Calculated properties

At the CHGNet 0.3.0 (machine-learned potential) level, Ti4Co7Ni (space group P2/m) (at 10 GPa) (remark: without LO-TO splitting) shows a top optical phonon of 394 cm⁻¹.
At the DFT-HSE06 level, BaYPd2Ga2 (space group P-3m1) (remark: without LO-TO splitting) shows a top optical phonon of 189 cm⁻¹.
According to DFT-PBEsol, C49-TiSi₂ (+4.5% uniaxial strain along [001], other dimensions held) (remark: without LO-TO splitting) has a top optical phonon of 419 cm⁻¹.
At the DFT-PBEsol level, HfRhNiSn (space group F-43m) (remark: without LO-TO splitting) shows a top optical phonon of 172 cm⁻¹.
According to PET-MAD-S 1.6 (machine-learned potential), trigonal BaMgAu₂In₂ (space group P-3m1) (remark: without LO-TO splitting) has a top optical phonon of 191 cm⁻¹.
According to DFT (LDA), CsCl-type KH (space group Pm-3m) (-2.4% biaxial strain in the (001) plane) (remark: without LO-TO splitting) has a top optical phonon of 538 cm⁻¹.
At the DFT-r2SCAN level, orthorhombic Sc₂InN₃ (space group Pmmm) (remark: without LO-TO splitting) shows a top optical phonon of 629 cm⁻¹.
At the DFT-PBEsol level, AuSn2In (space group I-4m2) (on the lattice of AuAg2In) (remark: without LO-TO splitting) shows a top optical phonon of 219 cm⁻¹.
According to DFT-PBEsol, NbAs (space group I41md) (-2.4% biaxial strain in the (100) plane) (remark: without LO-TO splitting) has a top optical phonon of 284 cm⁻¹. In experiments on unstrained NbAs (body-centred tetragonal, non-centrosymmetric (C4v), I41md), the highest zone-centre phonon is 275 cm⁻¹ (single crystal, 300 K, Raman spectroscopy).
According to PET-OMat-S (machine-learned potential), hcp Fe (space group P63/mmc) (remark: without LO-TO splitting) has a top optical phonon of 294 cm⁻¹.
According to PET-OMAD-S (machine-learned potential), trigonal PbSn₂Se₂Te (space group P3m1) (remark: without LO-TO splitting) has a top optical phonon of 138 cm⁻¹.
At the MACE-MPA-0 (machine-learned potential) level, tetragonal CsKRb₂Na₄Te₄ (space group I4mm) (remark: without LO-TO splitting) shows a top optical phonon of 177 cm⁻¹.
According to DFT-r2SCAN, YCo2Ag (space group P4/mmm) (on the lattice of ScCo2Ag) (remark: without LO-TO splitting) has a top optical phonon of 266 cm⁻¹.
According to DFT-HSE06, YGaN2 (space group P2/m) (remark: without LO-TO splitting) has a top optical phonon of 738 cm⁻¹.
According to PET-OMAD-S (machine-learned potential), tetragonal Ag₂AlBSe₄ (space group I-4) (remark: without LO-TO splitting) has a top optical phonon of 536 cm⁻¹.
According to DFT-PBEsol, tetragonal MoPtNi₂ (space group I-4m2) (remark: without LO-TO splitting) has a top optical phonon of 252 cm⁻¹.
At the DFT-r2SCAN level, orthorhombic Ca₂NiPtGa (space group Imm2) (at 3 GPa) (remark: without LO-TO splitting) shows a top optical phonon of 244 cm⁻¹.
According to DFT-PBEsol, orthorhombic YNi₄Ge (space group Cmmm) (remark: without LO-TO splitting) has a top optical phonon of 322 cm⁻¹.
According to DFT-r2SCAN, rhombohedral Ga₅PAsSb₃ (space group R3m) (+1.6% biaxial strain in the (10-10) plane, other dimensions held) (remark: without LO-TO splitting) has a top optical phonon of 331 cm⁻¹.
According to PET-MAD-S 1.6 (machine-learned potential), RbPBr6 (space group C2/m) (remark: doubtful: it relaxed to a cell whose proportions differ from the given one's by over 8%; without LO-TO splitting) has a top optical phonon of 356 cm⁻¹.
At the rVV10 level, rhombohedral ZrTeHBr (space group R3m) (remark: without LO-TO splitting) shows a top optical phonon of 1015 cm⁻¹.
At the vdW-DF level, HfS2 (space group Pca21) (remark: without LO-TO splitting) shows a top optical phonon of 372 cm⁻¹. In experiments on HfS2 (P-3m1), the highest zone-centre phonon is 338 cm⁻¹ (Raman at room temperature).
According to DFT-PBEsol, rhombohedral HgGa₄Sb₄Te (space group R3m) (-1% uniaxial strain along [11-20]) (remark: without LO-TO splitting) has a top optical phonon of 217 cm⁻¹.
At the DFT-r2SCAN level, tetragonal TaIr₂Cu (space group I4/mmm) (-1.6% biaxial strain in the (001) plane) (remark: without LO-TO splitting) shows a top optical phonon of 204 cm⁻¹.